DFT results

PtS (No. 84) / r²SCAN / V/N: 17.2 Å³ per atom; vs measured: PtS (P42/mmc): volume 18.36 Å³/atom (diffraction)
C₂₂H₂₄S₂ (No. 2) / PET-OMat-S+D3(BJ) (machine-learned potential) (remark: doubtful: it relaxed to a cell whose proportions differ from the given one's by over 8%) / V/N: 9.1 Å³ per atom; vs measured: volume 9.79 Å³/atom (300 K, diffraction)
ordered MgS₀.₂₅Te₀.₇₅ (No. 156) / PET-OMat-S (machine-learned potential) / V/N: 31.4 Å³ per atom
TiNb (No. 25) / HSE06 (remark: doubtful: it relaxed to a cell whose proportions differ from the given one's by over 8%) / V/N: 17.6 Å³ per atom
Ti5MoRu4 (P4/mmm) / PBEsol / V/N: 14.4 Å³ per atom
Ta₄FeP (No. 124) / PBEsol / V/N: 15.3 Å³ per atom
KMnBiCl₆ (No. 149), ferromagnetic (101̄1) planes stacked antiferromagnetically / PBEsol / V/N: 29.9 Å³ per atom
BaAg₂ (No. 191) / PBEsol+D3(BJ) / V/N: 26.2 Å³ per atom; vs measured: BaAg2 (Imma): volume 27.99 Å³/atom (293 K, diffraction)